perovskite GdScO3 | HSE06 | maximum spin magnetic moment on a single atom 6.931 μ_B
orthorhombic Ga4NAs3 (Amm2), Ga-site Zn (next to 2 N), 1 in 16 | PBEsol | substitution energy 0.1 eV
trigonal MgLaPd2Ge2(10-10) surface (P-3m1), 11.2 Å film | PBEsol | D(E) averaged from about 0.2 eV below to about 0.2 eV above EF 0.624 states/eV per atom
Mg3Zn3S4Se2 (Cm) | PBEsol | formation energy per atom -1.0 eV atom⁻¹
tetragonal CsCuBr3 (I4/mmm) | HSE06 | computed largest eigenvalue gap in the neighborhood of the Fermi level 2.930 eV | computed HOMO-LUMO gap 0.418 eV; vs lab value: CsCuBr3 (orthorhombic, face-sharing octahedral dimers, C2221): band gap 1.8 eV (powder, 300 K, diffuse reflectance UV-Vis)
cubic RhCoAl2 (Fm-3m), neutral Rh-on-Al antisite defect, 32-atom cell | HSE12s | D(E) averaged from about 0.4 eV below to about 0.4 eV above EF 0.267 states/eV per atom
SbGaO2S (P4mm) | PBEsol | volume per atom 15 Å3/atom
hexagonal NbAu2 (P6/mmm), Au-site Pb, 1 in 18 | r2SCAN (remark: doubtful) | substitution energy 2.1 eV